First-principles data

ZrTa3Si4 in Pm, No. 6, +3.6% [001]/[010] shear strain / DFT-PBE / density of states within about 0.2 eV of the Fermi energy 0.475 states/eV per atom
NiCoPd in P3m1, No. 156 / SevenNet-0 (machine-learned potential) / average volume per atom 12.6 Å^3/atom
Ba2SrSi6N2O12 in P3, at 3 GPa / GLLB-SC / electron effective mass m* 0.51 m0
ferroelectric orthorhombic ZrO2 / DFT-PBE / a-axis lattice constant 5.309 Å / lattice constant b 5.085 Å / c-axis length 5.114 Å / density ρ 5.928 g/cc / nearest-neighbor distance averaged over all atoms 2.070 Å / minimum distance from Zr to any other atom 2.040 Å [observed: a = 5.26, b = 5.068, c = 5.077 Å (diffraction, on the paper's own axes); ZrO2 (monoclinic, P21/c): density 5.65 g/cm³]
Co2Pd in I4/mmm, No. 139 / DFT-PBE / density of states within about 0.2 eV of the Fermi energy 0.908 states/eV per atom / average band velocity magnitude at E_F 3.607 10⁵ m/s / spin polarization near E_F -64.01 % / largest on-site spin moment 1.778 Bohr magnetons / isotropically averaged Drude plasma energy 6.207 eV / ab-plane unscreened plasma frequency 6.601 eV
ordered In0.2Al0.8P0.4As0.6 in R3m, No. 160, +1% strain applied along the [0001] axis / DFT-PBEsol / average lateral strain -0.217 %
ordered In0.4Al0.6P in Imm2, No. 44, under biaxial strain of -2% in the (100) plane / DFT-PBEsol / strain energy per atom 8.686 meV per atom / average in-plane stress (σ_xx + σ_yy)/2 (tensile > 0) -3.147 GPa
ordered Ta0.25Nb0.75N in R-3m, No. 166, at a pressure of 4.5 GPa / revPBE / density of states within about 0.2 eV of the Fermi energy 0.434 states/eV per atom
ZrSi5Ge6 in P3m1 / DFT-PBEsol (remark: doubtful: the gap is so narrow that the bands may be crossed or inverted) / calculated minimum vertical band gap 0.480 eV
Y2InN3 in P-3m1, at 10 GPa / DFT-PBEsol / C33 354.4 GPa / C44 106.3 GPa
TaMoS2Se2 in P-6m2, No. 187 / PBE+D3(BJ) / minimum optical phonon frequency ω_min at the Γ point (imaginary modes negative) 25.07 cm-1
Mo6Cu7 in R-3m / MACE-MPA-0 (machine-learned potential) / C44 73.54 GPa / ν_VRH 0.358 / polycrystalline longitudinal elastic wave velocity v_l 6.066 km s⁻¹ / transverse acoustic velocity v_T in polycrystalline form 2.855 km s⁻¹ / Θ_D (elastic) 402.2 K
Pb2TiSnO6 in Pmm2, No. 25 / DFT-PBE / electron effective mass m* 0.60 m0
zinc-blende SiGe in F-43m, +1.6% biaxial strain in the (110) plane / GW (G₀W₀@PBE) / calculated minimum vertical band gap 2.118 eV
FeOCl in P2/c, -0.5% uniaxial strain along [100] / rev-vdW-DF2 / largest on-site spin moment 3.555 Bohr magnetons / strain energy per atom 0.163 meV per atom / uniaxial stress σ (positive in tension) -0.560 GPa
KTlH4N2 in Pm, No. 6 / DFT-PBEsol / harmonic mean of the directional hole effective masses 0.529 m0
Ba3SnTi2O9 in P4/mmm, No. 123, under biaxial strain of -0.5% in the (100) plane / CHGNet 0.3.0 (machine-learned potential) / strain energy per atom 0.658 meV per atom / average in-plane stress (σ_xx + σ_yy)/2 (tensile > 0) -1.498 GPa
Pb2PtMoH12 in C2/m, No. 12 / DFT-PBE (remark: doubtful) / largest on-site spin moment 1.894 Bohr magnetons
HfSiO4 in I4_1/amd, No. 141, +1.12% [100]/[001] shear strain / DFT-PBE (remark: without LO-TO splitting) / highest-frequency Γ mode without LO–TO splitting 979 cm-1 [observed: unstrained HfSiO4 (I41/amd): highest zone-centre phonon 1022 cm⁻¹ (powder, Raman spectroscopy)]
NdCo3In6 in Pmmn / DFT-PBE / a-axis lattice constant 4.403 Å / lattice constant b 7.536 Å / c-axis length 12.25 Å
LiNbO3 in Pna2_1, No. 33, under biaxial strain of -1.2% in the (001) plane / DFT-PBEsol / average volume per atom 10.3 Å^3/atom [observed: unstrained LiNbO3 (R3c): volume 10.62 Å³/atom (293 K, diffraction)]
alpha-Bi2Se3, at a pressure of 3 GPa / PBE+D3 / minimum optical phonon frequency ω_min at the Γ point (imaginary modes negative) 50.73 cm-1
MoIrCoNi in Pmmm, No. 47 / DFT (LDA) / density of states within about 0.2 eV of the Fermi energy 1.065 states/eV per atom / average band velocity magnitude at E_F 2.448 10⁵ m/s
HfNI in R-3m, No. 166 / hybrid DFT (HSE06) / calculated electronic band gap 1.77 eV